{"formula": "Hg2ZnSeTe2", "sg": "Imm2", "xc": "DFT-PBEsol", "theoretical band gap [eV]": 0.00}
{"formula": "Sr2BiNbO6", "sg": "Pmm2", "xc": "HSE06@PBE", "theoretical band gap [eV]": 2.79}
{"formula": "CaMoO3", "sg": "Cmcm", "xc": "LAK", "theoretical band gap [eV]": 0.00}
{"formula": "ZnSiCl6", "sg": "R-3", "xc": "GLLB-SC", "theoretical band gap [eV]": 4.29}
{"formula": "Mo2SSe3", "sg": "P3m1", "case": "+3.6% uniaxial strain along [0001]", "xc": "DFT-HSE06", "theoretical band gap [eV]": 1.21}
{"formula": "CaPd5 intermetallic", "sg": "P6/mmm", "case": "+0.8% biaxial strain parallel to (0001)", "xc": "DFT-r2SCAN", "theoretical band gap [eV]": 0.00}
{"formula": "BiSbSeTe2", "sg": "R3m", "xc": "HSE06@PBE", "remark": "doubtful: the gap is so narrow that the bands may be crossed or inverted", "theoretical band gap [eV]": 0.03}
{"formula": "hafnium selenide (HfSe2)", "sg": "Pa-3", "case": "at 2 gigapascals", "expt.": "HfSe2 (P-3m1) at ambient pressure: band gap = 1.13 eV", "xc": "DFT-HSE06", "theoretical band gap [eV]": 0.52}
{"formula": "rhombohedral LaAlO3", "expt.": "band gap = 5.6 eV (single crystal, optical measurement)", "xc": "HSEsol", "theoretical band gap [eV]": 5.47}
{"formula": "SiI3", "sg": "C2/m", "xc": "DFT (LDA)", "theoretical band gap [eV]": 2.48}
{"formula": "Pb8S7Se", "sg": "P2/m", "case": "-0.75% biaxial strain parallel to (001)", "xc": "DFT-HSE06", "theoretical band gap [eV]": 0.78}
{"formula": "Br2Cl3F3", "sg": "Cm", "case": "[010] axis strained uniaxially by -3.6%", "xc": "PBE0", "theoretical band gap [eV]": 3.59}
{"formula": "hafnium titanium oxide (HfTiO4)", "sg": "I-4m2", "expt.": "HfTiO4 (orthorhombic, Pbcn): optical gap = 3.42 eV (nanostructure, nanocrystalline sputtered film, allowed indirect transition, optical transmission)", "xc": "DFT-r2SCAN", "theoretical band gap [eV]": 2.62}
{"formula": "ZnAl2Se4", "sg": "I-4", "case": "-1% uniaxial strain along [001]", "expt.": "unstrained ZnAl2Se4 (I-4): band gap = 3.68 eV (single crystal, 10 K, direct, from A exciton series limit, E||c, excitonic reflection spectra)", "xc": "DFT (LDA)", "theoretical band gap [eV]": 1.93}
{"formula": "Nb2MoRu9 intermetallic", "sg": "P4/mmm", "case": "at 4 gigapascals", "xc": "WC", "theoretical band gap [eV]": 0.00}
{"formula": "NaCl-type NaI", "expt.": "band gap = 5.9 eV", "xc": "HSE06@PBE", "theoretical band gap [eV]": 4.65}
{"formula": "Ga3AlP2As2", "sg": "Amm2", "case": "[010] axis strained uniaxially by +1.2%", "xc": "PBEsol+D3(BJ)", "theoretical band gap [eV]": 0.93}
{"formula": "TaSi7C8", "sg": "P3m1", "xc": "revPBE", "theoretical band gap [eV]": 0.00}
{"formula": "Zn2SSe", "sg": "R-3m", "case": "same cell size and shape as Sn2SSe", "xc": "DFT-PBE", "theoretical band gap [eV]": 0.00}
{"formula": "CuBiSbCl", "sg": "R3m", "case": "at 1 gigapascals", "xc": "DFT-PBE", "theoretical band gap [eV]": 0.61}
{"formula": "gold aluminum sulfide (AuAlS2)", "sg": "P4/mmm", "case": "-0.5% biaxial strain parallel to (010)", "xc": "rev-vdW-DF2", "theoretical band gap [eV]": 0.00}
{"formula": "B2 ErZn", "sg": "Pm-3m", "case": "[110] axis strained uniaxially by +2%", "xc": "DFT-PBEsol", "theoretical band gap [eV]": 0.00}
{"formula": "In2GaP2As", "sg": "Imm2", "case": "+1.5% biaxial strain parallel to (001)", "xc": "r2SCAN+D3(BJ)", "theoretical band gap [eV]": 0.54}
{"formula": "CdMnSSe", "sg": "Cm", "xc": "DFT-r2SCAN", "theoretical band gap [eV]": 1.62}